DFT results

We ran GGA-PBE on NaGaSi2O6 clinopyroxene (+0.75% uniaxial deformation along [010]) and found that its computed band gap is 4.13 eV.
When LaLuAl2O6 (R32) is calculated with PBE0, the computed band gap is 7.55 eV.
We ran HSE06@PBE on MgHgW2O8 (No. 3) and found that its computed band gap is 4.09 eV.
We ran HSE on 2H-CuInO2 and found that its computed band gap is 1.50 eV.
We ran GGA-PBEsol on PrSmO3 (No. 156) and found that its computed band gap is 0.00 eV.
When SrSnSe2 (Fd-3m) is calculated with GLLB-SC, the computed band gap is 2.63 eV.
We ran HSE on ScPb2NbO6 (No. 123) and found that its computed band gap is 2.36 eV. When ScPb2NbO6 (alloy, Pm-3m) is measured, the band gap is 3.2 eV (optical absorption edge).
When LiInOTe (No. 25) (ε_biax = +1.6% in the (001) plane) is calculated with PBEsol+D3, the computed band gap is 0.00 eV.
When cubic SrZrO3 is calculated with TASK, the computed band gap is 4.67 eV.
When Sr2HfPbO6 (No. 123) is calculated with DFT-LDA, the computed band gap is 0.35 eV.
When h-BN (P63/mmc) is calculated with HSE, the computed band gap is 4.83 eV. Experimentally, it has a band gap of 6.4 eV (hexagonal, approximate).
When MnFe2Ni (Pmmm) is calculated with LDA (VWN) (remark: doubtful), the computed band gap is 0.00 eV.
We ran GGA-PBEsol on Ti8CN3 (No. 10) (pressurized to 12 GPa) and found that its computed band gap is 0.00 eV.
When ScTaO4 (No. 36) (ε_biax = +0.8% in the (100) plane) is calculated with GGA-PBE, the computed band gap is 3.47 eV.
When GeSi3 (No. 115) (ε_biax = -4.5% in the (001) plane) is calculated with HSE, the computed band gap is 0.37 eV.
When TeMoO6 (P4/mmm) (at 4.5 GPa) is calculated with r²SCAN+rVV10, the computed band gap is 1.09 eV.
When SnZnS2 (No. 6) (ε_biax = -3% in the (010) plane) is calculated with DFT-LDA (remark: doubtful: the gap is so narrow that the bands may be crossed or inverted), the computed band gap is 0.11 eV.
When ZnSn3O4 (Pmm2) is calculated with HSEsol, the computed band gap is 0.90 eV.
When Zn2SSe (No. 115) is calculated with GLLB-SC, the computed band gap is 2.89 eV.
When rammelsbergite (NiAs2) is calculated with AM05, the computed band gap is 0.00 eV. When NiAs2 (Pnnm) is measured, the band gap is 0.05 eV (β, rammelsbergite, marcasite type, ceramic, approximate thermal gap from 400-500 K data, sintered sample, resistivity versus temperature).
We ran PBE0@PBE on CaMg2As2 (No. 164) and found that its computed band gap is 2.63 eV.
We ran GFN1-xTB (tight binding) on NbMo3S8 (No. 44) and found that its computed band gap is 0.00 eV.
When Ge2HfSnO6 (I4mm) (at 6 GPa) is calculated with GGA-PBEsol, the computed band gap is 1.56 eV.
When TaSnSe4 (No. 10) is calculated with DFT-LDA, the computed band gap is 0.00 eV.
We ran rev-vdW-DF2 on As3AlB2N6 (Amm2) and found that its computed band gap is 0.00 eV.
When Mo2S3Te (No. 164) is calculated with HSE06@PBE, the computed band gap is 0.54 eV.
We ran revPBE on CoPd2Pt (No. 8) and found that its computed band gap is 0.00 eV.
We ran HSEsol on CdZn3S3Se (No. 156) and found that its computed band gap is 2.53 eV.
We ran AM05 on CoAgSnSb (No. 31) and found that its computed band gap is 0.00 eV.
We ran GGA-PBEsol on Al5P3Sb2 (No. 160) (lattice parameters set to Al5P3As2 values) and found that its computed band gap is 0.00 eV.
When WZrN2 (No. 51) (lattice parameters set to WMoN2 values) is calculated with r²SCAN, the computed band gap is 0.00 eV.
We ran r²SCAN on CuTaO3 (No. 167) and found that its computed band gap is 0.76 eV. Experimentally, it has a band gap of 2.23 eV (powder, diffuse reflectance).